{"formula": "Ga8N5P3", "sg": "P3m1, No. 156", "case": "As atom occupying a N lattice site (site 1 of 5), 1 in 15", "xc": "HISS", "calculated largest spacing between adjacent energy levels near the Fermi level [eV]": 0.222, "calculated energy of the lowest unoccupied state relative to the highest occupied state [eV]": 0.222}
{"formula": "fergusonite YNbO4", "sg": "C2/c, No. 15", "case": "Mo atom occupying an Y lattice site, 1 in 4", "xc": "HSE06", "remark": "doubtful", "calculated largest spacing between adjacent energy levels near the Fermi level [eV]": 2.538, "experiment": "undoped YNbO4 (monoclinic fergusonite, C2/c): band gap 4.55 eV (powder, UV-vis diffuse reflectance)"}
{"formula": "M-YTaO4", "case": "C atom occupying an O lattice site (3-fold site), 6.25% C", "xc": "PBEsol", "remark": "doubtful", "calculated largest spacing between adjacent energy levels near the Fermi level [eV]": 1.432, "experiment": "undoped YTaO4 (C2/c): band gap 5.0 eV (transmittance)"}
{"formula": "CaP2N4", "sg": "Cc, No. 9", "case": "Mo atom occupying a P lattice site (site 2 of 2), 1 in 8", "xc": "LDA", "remark": "doubtful", "calculated largest spacing between adjacent energy levels near the Fermi level [eV]": 1.857}
{"formula": "niobium gallium selenide (NbGa5Se9)", "sg": "P1, No. 1", "case": "middle pair", "xc": "HSE06", "calculated largest spacing between adjacent energy levels near the Fermi level [eV]": 1.370, "calculated energy of the lowest unoccupied state relative to the highest occupied state [eV]": 1.370, "total spin moment per cell [Bohr magnetons]": 4, "maximum local spin moment [Bohr magnetons]": 1.287, "E_int of the pair (< 0 for attraction) [eV]": -0.022}
{"formula": "copper chromium oxide (CuCrO2)", "sg": "C2/m, No. 12", "case": "neutral H interstitial defect, 32-atom cell", "xc": "HSE06", "remark": "doubtful", "calculated largest spacing between adjacent energy levels near the Fermi level [eV]": 1.409, "experiment": "undoped CuCrO2 (R-3m): band gap 3.2 eV"}
{"formula": "CdZn4O5", "sg": "I-4", "case": "N substituting for O (next to 1 Cd and 3 Zn), 1 in 15", "xc": "DD-RSH-CAM", "calculated largest spacing between adjacent energy levels near the Fermi level [eV]": 2.704, "calculated energy of the lowest unoccupied state relative to the highest occupied state [eV]": 2.704, "total spin moment per cell [Bohr magnetons]": 1, "maximum local spin moment [Bohr magnetons]": 0.665}
{"formula": "CdHg2Se2Te", "sg": "Cm, No. 8", "xc": "HSE06", "calculated largest spacing between adjacent energy levels near the Fermi level [eV]": 0.429, "calculated energy of the lowest unoccupied state relative to the highest occupied state [eV]": 0.429}
{"formula": "CaMoO4", "sg": "C2/c", "xc": "PBEsol+U", "calculated largest spacing between adjacent energy levels near the Fermi level [eV]": 3.819, "calculated energy of the lowest unoccupied state relative to the highest occupied state [eV]": 3.819, "experiment": "CaMoO4 (I41/a): band gap 3.87 eV (powder, optical band gap)"}
{"formula": "SrAl4O7", "sg": "C2/c", "case": "Cd substituting for Al (site 1 of 2), 1 in 16", "xc": "HSE06", "calculated largest spacing between adjacent energy levels near the Fermi level [eV]": 3.061, "calculated energy of the lowest unoccupied state relative to the highest occupied state [eV]": 2.227, "total spin moment per cell [Bohr magnetons]": 1, "maximum local spin moment [Bohr magnetons]": 0.583, "experiment": "SrAl4O7 (C2/c): optical gap 5.11 eV (powder, doped with 15% Dy3+, combustion synthesis, UV absorption)"}
{"formula": "Tl2Cr2PbO8", "sg": "R-3m", "case": "Sn substituting for Cr, 1 in 4", "xc": "r2SCAN+rVV10", "calculated largest spacing between adjacent energy levels near the Fermi level [eV]": 1.171, "calculated energy of the lowest unoccupied state relative to the highest occupied state [eV]": 1.171}
{"formula": "SiSe2", "sg": "P21/c", "case": "Bi substituting for Si (site 1 of 2), 1 in 8", "xc": "HSE06+D3(BJ)", "calculated largest spacing between adjacent energy levels near the Fermi level [eV]": 0.965, "calculated energy of the lowest unoccupied state relative to the highest occupied state [eV]": 0.000, "experiment": "undoped SiSe2 (phase not stated): band gap 2.4 eV"}
{"formula": "Tl5F3Br2", "sg": "C2/m, No. 12", "xc": "rMS-RPBEl", "calculated largest spacing between adjacent energy levels near the Fermi level [eV]": 2.467, "calculated energy of the lowest unoccupied state relative to the highest occupied state [eV]": 2.467}
{"formula": "cesium gold arsenide (Cs5AuAs2)", "sg": "R-3m, No. 166", "case": "Zn atom occupying an Au lattice site, 1 in 4", "xc": "HSE06", "calculated largest spacing between adjacent energy levels near the Fermi level [eV]": 1.100, "calculated energy of the lowest unoccupied state relative to the highest occupied state [eV]": 0.000}
{"formula": "francium thallium aluminum fluoride (Fr2TlAlF6)", "sg": "Fm-3m, No. 225", "case": "Ge atom occupying an Al lattice site, 1 in 4", "xc": "HSE06", "calculated largest spacing between adjacent energy levels near the Fermi level [eV]": 4.508, "calculated energy of the lowest unoccupied state relative to the highest occupied state [eV]": 0.000}
{"formula": "ordered GeS0.375Se0.125Te0.5", "sg": "P1, No. 1", "xc": "BEEF-vdW", "calculated largest spacing between adjacent energy levels near the Fermi level [eV]": 0.480, "calculated energy of the lowest unoccupied state relative to the highest occupied state [eV]": 0.480}
{"formula": "In4Al3As6Sb", "sg": "Cm, No. 8", "case": "Pb atom occupying an In lattice site (site 1 of 4), 1 in 12", "xc": "HISS", "calculated largest spacing between adjacent energy levels near the Fermi level [eV]": 0.476, "calculated energy of the lowest unoccupied state relative to the highest occupied state [eV]": 0.000}
{"formula": "BiSF", "sg": "Pnma, No. 62", "case": "Sn atom occupying a Bi lattice site, 1 in 8", "xc": "GW (G0W0 from r2SCAN)", "calculated largest spacing between adjacent energy levels near the Fermi level [eV]": 0.907, "calculated energy of the lowest unoccupied state relative to the highest occupied state [eV]": 0.678}
{"formula": "SrCaTi2O6", "sg": "Pmc21", "case": "S substituting for O (site 4 of 4), 1 in 24", "xc": "GW (G0W0 from PBEsol)", "calculated largest spacing between adjacent energy levels near the Fermi level [eV]": 4.217, "calculated energy of the lowest unoccupied state relative to the highest occupied state [eV]": 4.217}
{"formula": "AgHg2BS4", "sg": "Pmn21, No. 31", "xc": "B3PW91", "calculated largest spacing between adjacent energy levels near the Fermi level [eV]": 1.966, "calculated energy of the lowest unoccupied state relative to the highest occupied state [eV]": 1.966}
{"formula": "Ba3V2O8", "sg": "R-3m", "case": "P substituting for O (5-fold site), 12.5% P", "xc": "HSE06", "calculated largest spacing between adjacent energy levels near the Fermi level [eV]": 1.435, "calculated energy of the lowest unoccupied state relative to the highest occupied state [eV]": 1.158, "total spin moment per cell [Bohr magnetons]": 1, "maximum local spin moment [Bohr magnetons]": 0.436, "experiment": "undoped Ba3V2O8 (rhombohedral, R-3m): optical gap 4.0 eV (fundamental absorption boundary, optical absorption)"}
{"formula": "rubidium rhodium fluoride (Rb3RhF6)", "sg": "P-1, No. 2", "case": "neutral Rb self-interstitial, 30-atom cell", "xc": "DD-RSH-CAM", "calculated largest spacing between adjacent energy levels near the Fermi level [eV]": 7.558, "calculated energy of the lowest unoccupied state relative to the highest occupied state [eV]": 7.558, "total spin moment per cell [Bohr magnetons]": 1, "maximum local spin moment [Bohr magnetons]": 0.797}
{"formula": "CdZnGeO4", "sg": "Cm, No. 8", "case": "N atom occupying an O lattice site (site 4 of 8), 6.25% N", "xc": "r2SCAN+rVV10", "calculated largest spacing between adjacent energy levels near the Fermi level [eV]": 0.658, "calculated energy of the lowest unoccupied state relative to the highest occupied state [eV]": 0.658}
{"formula": "thortveitite-type In2Ge2O7", "case": "Si atom occupying a Ge lattice site, 1 in 6", "xc": "PBEsol", "calculated largest spacing between adjacent energy levels near the Fermi level [eV]": 2.167, "calculated energy of the lowest unoccupied state relative to the highest occupied state [eV]": 2.167, "experiment": "undoped In2Ge2O7 (C2/m): band gap 4.43 eV"}